Computed values

Al<sub>3</sub>InP<sub>2</sub>Sb<sub>2</sub> (11-20) (P3m1), 6.3 Å film by DFT-PBEsol => E<sub>vac</sub> − E<sub>VBM</sub> 5.13 eV
Ra2SrPtO6 (Fm-3m), (110) surface, 6.1 Å film by DFT-HSE06 => E<sub>vac</sub> − E<sub>VBM</sub> 4.54 eV
RbTlS (P3m1), (11-20) surface, 4.3 Å film by DFT-HSE06 => E<sub>vac</sub> − E<sub>VBM</sub> 4.02 eV
Al<sub>2</sub>As<sub>3</sub>Ga (100) (Pmn2<sub>1</sub>), 4.0 Å film by DFT-r2SCAN => E<sub>vac</sub> − E<sub>VBM</sub> 5.79 eV
Mo2Se3Te (C2/m), sheet, 2 layers by rVV10 => E<sub>vac</sub> − E<sub>VBM</sub> 4.73 eV
InSe<sub>2</sub>Y (11-20) (R3m), 8.1 Å film by r²SCAN+SOC => E<sub>vac</sub> − E<sub>VBM</sub> 4.72 eV
tin disulfide (110) (I-42d), 10.1 Å film by MS0 => E<sub>vac</sub> − E<sub>VBM</sub> 6.83 eV; vs observed: SnS2 (P-3m1): ionisation energy 6.44 eV (single crystal, 300 K, slight surface contamination, possible band bending, XPS)
RbCrCl3 (C2/c), (100) surface, 12.0 Å film by vdW-DF2 (remark: not the ground state) => E<sub>vac</sub> − E<sub>VBM</sub> 4.00 eV
Cd<sub>3</sub>Hg<sub>2</sub>Se<sub>2</sub>Te<sub>3</sub> (010) (Cm), 4.5 Å film by HSEsol => E<sub>vac</sub> − E<sub>VBM</sub> 5.90 eV
Ca5MgS6 (C2/m), (010) surface, 11.8 Å film by HSE12s => E<sub>vac</sub> − E<sub>VBM</sub> 5.00 eV
ZnBi2F12 (P-1), sheet, 2 layers by BEEF-vdW => E<sub>vac</sub> − E<sub>VBM</sub> 10.90 eV
scheelite-type YVO4 (I41/a), (101) surface, 9.1 Å film by DFT-HSE06 => E<sub>vac</sub> − E<sub>VBM</sub> 7.00 eV
K2RuBr6 (C2/m), (110) surface, 11.7 Å film by DFT-HSE06 => E<sub>vac</sub> − E<sub>VBM</sub> 6.80 eV
MgSe<sub>3</sub>TeZn<sub>3</sub> (11-20) (R3m), 10.3 Å film by rMS-RPBEl => E<sub>vac</sub> − E<sub>VBM</sub> 5.41 eV
Hf<sub>2</sub>S<sub>5</sub>SeSn, neutral Hf vacancy (next to 6 S) in a sheet, 27-atom cell by DFT (LDA) (remark: doubtful) => E<sub>vac</sub> − E<sub>VBM</sub> 6.33 eV
Ge<sub>2</sub>Sn (100) (C2/m), 12.6 Å film, hydrogen-capped by PBEsol+D3(BJ) => E<sub>vac</sub> − E<sub>VBM</sub> 4.13 eV
HgP<sub>2</sub> (001) (P4<sub>3</sub>2<sub>1</sub>2), 14.7 Å film by DFT-PBEsol => E<sub>vac</sub> − E<sub>VBM</sub> 4.84 eV
Al<sub>2</sub>InSb<sub>3</sub> (100) (C2), 6.7 Å film by MS-PBEl => E<sub>vac</sub> − E<sub>VBM</sub> 4.86 eV
gallium tantalate (100) (C2/m), 12.0 Å film by mTASK => E<sub>vac</sub> − E<sub>VBM</sub> 4.35 eV
N<sub>2</sub>ScTa (11-20) (P6<sub>3</sub>/mmc), 6.1 Å film by DFT-PBEsol => E<sub>vac</sub> − E<sub>VBM</sub> 3.53 eV
I<sub>2</sub>O<sub>2</sub>Sr<sub>2</sub>Zn, two-dimensional structure by MS-PBEl => E<sub>vac</sub> − E<sub>VBM</sub> 5.12 eV
Cs2NaScH6, (110) surface slab, ca. 9 Å thick, outermost hydrogen exchanged for fluorine by DFT-HSE06 => E<sub>vac</sub> − E<sub>VBM</sub> 5.95 eV
At<sub>3</sub>La, Br-on-At substitution (2-fold site) in a sheet, 1 in 24 by DFT-r2SCAN => E<sub>vac</sub> − E<sub>VBM</sub> 5.78 eV
magnesium germanium nitride (110) (I-42d), 5.0 Å film by revTPSS => E<sub>vac</sub> − E<sub>VBM</sub> 5.07 eV
Cd<sub>3</sub>S<sub>2</sub>Se<sub>3</sub>Zn<sub>2</sub> (11-20) (R3m), 6.1 Å film by PBEsol+D3(BJ) => E<sub>vac</sub> − E<sub>VBM</sub> 5.84 eV
Ac<sub>2</sub>CsF<sub>7</sub> (100) (Cmmm), 7.8 Å film by DFT-PBEsol => E<sub>vac</sub> − E<sub>VBM</sub> 7.35 eV
monoclinic wolframite-type copper tungstate (010), 16.6 Å film by HSEsol (remark: not the ground state) => E<sub>vac</sub> − E<sub>VBM</sub> 9.20 eV
Ba<sub>2</sub>Cd<sub>2</sub>Cu<sub>2</sub>S<sub>5</sub> (100) (C2/m), 13.2 Å film by optB88-vdW => E<sub>vac</sub> − E<sub>VBM</sub> 3.86 eV
cesium lead bromide (100) (Cmcm), 8.9 Å film by DFT (LDA) => E<sub>vac</sub> − E<sub>VBM</sub> 5.84 eV; vs observed: CsPbBr3 (Pnma): ionisation energy 5.8 eV (film)
Pt<sub>4</sub>S<sub>3</sub>Se<sub>5</sub> (Pm), two-dimensional structure, 1 layer by r²SCAN-L (remark: doubtful) => E<sub>vac</sub> − E<sub>VBM</sub> 5.84 eV
BrCl<sub>3</sub>Cs<sub>4</sub> (100) (I4/mmm), 7.0 Å film by DFT-HSE06 => E<sub>vac</sub> − E<sub>VBM</sub> 6.33 eV
Se<sub>3</sub>TeZr<sub>2</sub> (Cm), two-dimensional structure, 2 layers by DFT-r2SCAN => E<sub>vac</sub> − E<sub>VBM</sub> 5.27 eV